Calculated properties

When tetragonal Al2GaN3 in P4/nmm, #129 is calculated with GW (G0W0 from r2SCAN), the calculated largest energy gap near the Fermi level is 3.968 eV and the calculated HOMO-LUMO gap is 3.968 eV. Experimentally, Al2GaN3 (alloy, P63mc) has a band gap of 4.87 eV (film, optical transmittance and reflectance). When a neutral Sb self-interstitial in orthorhombic B4P3Sb in Amm2, #38 (periodic cell with 64 atoms) is calculated with hybrid DFT (HSE06) (remark: doubtful: a label or description may not fit the structure that was computed), the calculated largest energy gap near the Fermi level is 0.602 eV. We ran HSE06+D3(BJ) on monoclinic Hf3S2Se2Te2 in C2, #5 and found that its calculated largest energy gap near the Fermi level is 0.850 eV and its calculated HOMO-LUMO gap is 0.850 eV. We ran r2SCAN0 on P substituting for O (site 2 of 3) in Cs3HSe2O8 in C2/m (12.5% P) and found that its calculated largest energy gap near the Fermi level is 3.701 eV, its calculated HOMO-LUMO gap is 3.701 eV, its net spin magnetisation per cell is 1 μ_B and its highest spin moment of any atom is 0.136 μ_B. We ran r2SCAN+D3(BJ) on trigonal Al4GaInAs6 in P3m1, #156 and found that its calculated largest energy gap near the Fermi level is 0.995 eV and its calculated HOMO-LUMO gap is 0.995 eV. When YInV2O8 in I-4m2 is calculated with hybrid DFT (HSE06), the calculated largest energy gap near the Fermi level is 4.186 eV and the calculated HOMO-LUMO gap is 4.186 eV. When a neutral O vacancy defect (next to 1 Cu) in orthorhombic CuYO3 in Pnma, #62 (periodic cell with 40 atoms) is calculated with hybrid DFT (HSE06) (remark: doubtful: a hybrid seldom loses a moment, so this one has probably kept a false state from its start), the calculated largest energy gap near the Fermi level is 0.745 eV, the calculated HOMO-LUMO gap is 0.745 eV, the net spin magnetisation per cell is 0.000 μ_B and the highest spin moment of any atom is 0.645 μ_B. We ran hybrid DFT (HSE06) on rock-salt CdS in Fm-3m and found that its calculated largest energy gap near the Fermi level is 1.177 eV and its calculated HOMO-LUMO gap is 1.177 eV. In the lab, CdS (wurtzite, P63mc) shows a band gap of 2.41 eV (direct). We ran DD-RSH-CAM on Ge replacing Al (site 1 of 3) in rhombohedral Al5GaN5P in R3, #146 (site fraction 1/10) and found that its calculated largest energy gap near the Fermi level is 1.718 eV, its calculated HOMO-LUMO gap is 0.455 eV, its net spin magnetisation per cell is 1 μ_B and its highest spin moment of any atom is 0.217 μ_B. When a neutral Zr vacancy defect (site 1 of 2) in orthorhombic TiZr2GeO8 in Imm2, #44 (periodic cell with 36 atoms) is calculated with DFT-PBEsol (remark: doubtful: the moment doesn't fit the electron count, so bands are partly filled on this k-mesh), the calculated largest energy gap near the Fermi level is 2.224 eV and the calculated HOMO-LUMO gap is 0.000 eV. When a neutral Se vacancy defect (site 5 of 8) in triclinic Sn4ZrS2Se8 in P1, #1 (periodic cell with 30 atoms) is calculated with HSE06+D3(BJ), the calculated largest energy gap near the Fermi level is 0.740 eV and the calculated HOMO-LUMO gap is 0.000 eV. We ran DFT (r2SCAN) on TiSi5C6 in R3 and found that its calculated largest energy gap near the Fermi level is 1.997 eV and its calculated HOMO-LUMO gap is 1.997 eV.